Simulation summary

formula  space group  case  method  remark  computed band gap [eV]  experiment
BSc2N3  #156  -  GGA-PBE  -  2.14  -
Na3Ag2F5  I4/mmm  -  GGA-PBEsol  doubtful: the gap is so narrow that the bands may be crossed or inverted  0.14  -
TiO2  Fm-3m  on the lattice of ZrO2  GGA-PBE  -  0.98  unstrained TiO2 (phase not stated): band gap = 3.05 eV (above 800 K)
Cd2SSe  #160  +3% (0001) biaxial strain  HSE06@PBE  -  1.47  -
NaRb5Se3  #189  -  vdW-DF-cx  -  1.11  -
Al6InYO12  #1  -  RPBE  -  3.54  -
Ag3AsS3  C2/c  -1% uniaxial strain along [001]  HSE06@PBE  -  2.64  unstrained Ag3AsS3 (proustite, R3c): band gap = 1.85 eV (powder, diffuse reflectance spectroscopy)
NbTi  #59  -  r2SCAN meta-GGA  -  0.00  -
Zr3HfO8  #115  +0.75% (100) biaxial strain  AM05  -  4.02  -
K2SnCl6  P21/c  +1.6% biaxial strain in the (010) plane  HSE06@PBE  -  4.25  -
Mg6As2BiSb  #42  -  r2SCAN meta-GGA  -  0.53  -
purple plague (AuAl2)  Fm-3m  +1% uniaxial strain along [111]  GGA-PBEsol  -  0.00  unstrained AuAl2 (Fm-3m): band gap = 0 eV (a metal, no gap)
SnSi2  P3m1  -  B3LYP  -  1.02  -
In4As3P  #215  -  HSE06 hybrid DFT  -  0.43  -
w-BN  #186  uniaxially strained by +2% along [0001]  GW (G0W0@PBE)  -  6.84  unstrained BN (phase not stated): band gap = 6.4 eV (300 K, indirect)
Ni2Co4Hf3Si6  #12  -  GGA-PBEsol  -  0.00  -
Pb3GeS4  #8  under 3 GPa  rev-vdW-DF2  -  0.51  -
CaCdCo4O8  F-43m  at 20 GPa  HSE06 hybrid DFT  -  3.85  -
Mo2W2ZrHf  #44  under 3 GPa  TPSS  -  0.00  -
ZnP4  #92  uniaxially strained by +1.2% along [100]  PBE0@PBE  -  1.97  -
GaIn2ScN4  #8  under 5 GPa  HSE06 hybrid DFT  -  2.25  -
VNbCB  R3m  on the lattice of VNbCN  r2SCAN meta-GGA  -  0.00  -
Al6NiCoRu4  #65  -  r2SCAN meta-GGA  -  0.00  -
BaLiB3S6  #9  +3% (001) biaxial strain  DFT-LDA  -  2.67  -